First-principles data

BiLi5MgSn (R3m, #160)
functional: HSE06 hybrid DFT
volume: 19 Å³ per atom

BaLa2O5Pt (P4/mbm, #127)
functional: r2SCAN meta-GGA
volume: 16 Å³ per atom
measured: volume 15.73 Å³/atom (diffraction)

Br2ORb4 (I4/mmm, #139)
functional: r2SCAN meta-GGA
net magnetic moment: 0.0 μB per atom

BBeF5 (P31c, #159)
functional: r2SCAN meta-GGA
electronic permittivity by r2SCAN: 1.54

MgCuAs (P4/nmm)
functional: r2SCAN+rVV10
density: 5.55 g/cm³
energy above competing phases: 14 meV/atom
cohesive energy: 3.43 eV/atom

beryllium orthosilicate (I-42d, #122)
functional: DFT (PBE)
density: 3.14 g/cm³
energy above competing phases: 81 meV/atom
cohesive energy: 6.18 eV/atom
measured: Be2SiO4 (phenakite, R-3): density 2.98 g/cm³ (measured specific gravity)

Cl6K2NaSc (Fm-3m, #225)
functional: r2SCAN+rVV10
formation energy: -2.4 eV per atom

Al2Bi2Cr2O9 (P2, #3)
functional: r2SCAN meta-GGA
volume: 12 Å³ per atom

Hf2IrRe (Fm-3m, #225)
functional: r2SCAN meta-GGA
formation energy: -0.8 eV per atom

Li3O4Ru (P2/c, #13)
functional: r2SCAN+rVV10
largest atomic moment: 1.44 μB
magnetisation: 0.00 T
lead of parallel spins over the best other order: -26 meV per magnetic atom

Hf5Ir3 (P63/mcm)
functional: DFT (PBE)
density: 15.98 g/cm³
energy above competing phases: 14 meV/atom
cohesive energy: 7.53 eV/atom
states at Fermi level: 1.00 per eV per atom

ThOS (P4/nmm)
functional: r2SCAN+rVV10
share of O p in the valence edge: 14 %

brucite-type manganese dihydroxide
functional: DFT (PBE)
net magnetic moment: 0.0 μB per atom

Cs3Mo2F9 (R3m)
functional: r2SCAN+U
largest atomic moment: 1.62 μB
magnetisation: 0.00 T
lead of parallel spins over the best other order: -70 meV per magnetic atom

PbTh (Cmcm, #63)
functional: r2SCAN meta-GGA
net magnetic moment: 0.0 μB per atom

Eu2OSb2Zn2 (P-4m2, #115)
functional: DFT (PBE)
volume: 23 Å³ per atom